Simulation summary

MoRu$_{2}$ (#12), +2% uniaxial strain along [100] by DFT-PBEsol => mean atomic volume 14.1 Å3/atom
CaPb$_{2}$Te$_{3}$ (#71) by DFT-PBEsol => mean atomic volume 32.8 Å3/atom
SbI$_{3}$ (#162) by DFT (LDA) => elastic stiffness coefficient c$_{33}$ 19.80 GPa, elastic stiffness coefficient c$_{44}$ 4.39 GPa, Hill-averaged Poisson ratio 0.280
C$_{6}$H$_{12}$Bi$_{2}$O$_{8}$ (#2) by HSE06+BSE => binding energy E$_{bind}$ of the lowest momentum-direct exciton 1.968 eV
TiPt$_{8}$ (#139), +0.5% uniaxial strain along [001] by DFT-PBEsol => mean atomic volume 14.9 Å3/atom [experiment: unstrained TiPt8 (I4/mmm): volume 14.96 Å³/atom (diffraction)]
PtCu$_{3}$ (#129) by DFT-PBEsol => formation energy per atom -0.03 eV atom⁻¹ [experiment: PtCu3 (Pm-3m): formation enthalpy -43.19 kJ/mol (powder, direct synthesis calorimetry)]
YGeTeO$_{6}$ (#149) by r²SCAN+rVV10 (remark: doubtful: the average over energy may be far from the value at the Fermi level itself, and can even change the other way) => DOS within ~0.2 eV of E$_{F}$ 0.480 states/eV per atom
La₃CeCu₂O₈ (Amm2, no. 38) by BEEF-vdW => spin polarization near E$_{F}$ 22.39 %, largest local magnetic moment (spin contribution) 0.200 μB
langasite-type Sr$_{3}$Fe$_{3}$Si$_{2}$NbO$_{14}$, spins parallel by PBEsol+U (remark: doubtful: differences from other cells or methods may come from unequal k-meshes, smearings or other settings) => largest local magnetic moment (spin contribution) 3.739 μB [experiment: Sr3Fe3Si2NbO14 (P321): ordered moment 3.87 μB (for Fe, 1.8 K, neutron powder diffraction)]
ZrV$_{2}$N (#65), at 10 GPa by DFT-r2SCAN => computed bandgap 0.00 eV
TiCo2Sn (P4/mmm), -1% biaxial strain in the (001) plane by MACE-MPA-0 (machine-learned potential) (remark: without LO-TO splitting) => highest phonon wavenumber at q = 0 (without LO–TO splitting) 252 cm-1
Mg$_{2}$Ir$_{3}$Ga (#166), on the lattice of Mg2Co3Ga by DFT-r2SCAN => average nearest-neighbor distance ⟨d$_{NN}$⟩ 2.585 angstrom, ⟨d⟩ from the Ir site to its 6 NNs 2.452 angstrom
hexagonal ZnTe (#186), -3% biaxial strain in the (11-20) plane by DFT-HSE06 => CBM effective mass 0.20 m_e [experiment: unstrained ZnTe (F-43m): electron mass 0.13 m_e]
NaTiS$_{2}$ (#164) by DFT-r2SCAN => DOS within ~0.2 eV of E$_{F}$ 0.644 states/eV per atom, mean Fermi speed 2.997 10⁵ m/s
LuMn$_{2}$Sn$_{2}$ (#139), -1.5% biaxial strain in the (100) plane by DFT-PBEsol (remark: not the ground state) => net magnetization 0.00 μB per atom
CsCuC2 (P4/mmm) by DFT (LDA) (remark: doubtful: it includes the strain energy of another functional's geometry) => formation energy per atom 0.44 eV atom⁻¹
Zn$_{2}$Si$_{2}$PSb$_{2}$As (#5), +1.5% biaxial strain in the (001) plane by DFT-HSE06 => distance from Si to its farthest first-shell neighbor 2.571 angstrom, lattice strain Δd/d$_{0}$ of the (001) planes -1.031 %
InScAl$_{2}$N$_{4}$ (#119) by DFT-PBEsol => CBM effective mass 0.50 m_e
CsCrSb$_{2}$S$_{7}$ (#5) by DFT-HSE06 => formation energy per atom -0.52 eV atom⁻¹
C$_{12}$H$_{8}$N$_{2}$O$_{4}$ (#2) by rVV10 => mean atomic volume 9.3 Å3/atom [experiment: volume 9.78 Å³/atom (298 K, diffraction)]
Li$_{8}$AgAuBr$_{6}$ (#71) by PET-OMAD-S (machine-learned potential) => frequency of the lowest Γ-point optical mode (negative values denote imaginary frequencies) -51.72 cm-1
Zn$_{3}$In$_{2}$Se$_{6}$ (#146) by DFT-PBEsol (remark: without LO-TO splitting) => highest phonon wavenumber at q = 0 (without LO–TO splitting) 235 cm-1
In$_{4}$O$_{3}$ (#139) by OFR2 => formation energy per atom -0.77 eV atom⁻¹
MoTi$_{4}$N$_{5}$ (#139), on the lattice of HfTi4N5 by DFT-r2SCAN => B$_{0}$ 258 GPa
GeSeTe (#1) by r²SCAN+rVV10 (remark: doubtful: it includes the strain energy of another functional's geometry) => formation energy per atom -0.11 eV atom⁻¹
Mg$_{2}$GeO$_{4}$ (#164) by DFT-PBEsol => CBM effective mass 0.37 m_e
V$_{3}$Se$_{4}$ (#2), +0.75% uniaxial strain along [100] by PBEsol+DMFT => computed bandgap 0.00 eV
GeTeF$_{6}$ (#148), at 5 GPa by DFT-PBEsol => density 4.624 g/cm3, average nearest-neighbor distance ⟨d$_{NN}$⟩ 2.090 angstrom, d$_{min}$(F–first shell) 2.077 angstrom, distance from F to its farthest first-shell neighbor 2.184 angstrom, change in cell volume -28.30 %
CdZn$_{5}$STe$_{3}$Se$_{2}$ (#6) by DFT (LDA) => CBM effective mass 0.08 m_e
Ag2PtCu4Al3 (P3m1) by MACE-MPA-0 (machine-learned potential) => elastic stiffness coefficient c$_{44}$ 1.64 GPa, Hill-averaged Poisson ratio 0.448
NbCo$_{2}$Pb (#225) by DFT-r2SCAN => density 11.35 g/cm3, average nearest-neighbor distance ⟨d$_{NN}$⟩ 2.708 angstrom, cell parameter a 6.254 angstrom, ⟨d⟩ from the Pb site to its 8 NNs 2.708 angstrom
Ta6CrOsRu4 (Immm), on the lattice of V6CrOsRu4 by DFT-r2SCAN => DOS within ~0.4 eV of E$_{F}$ 0.650 states/eV per atom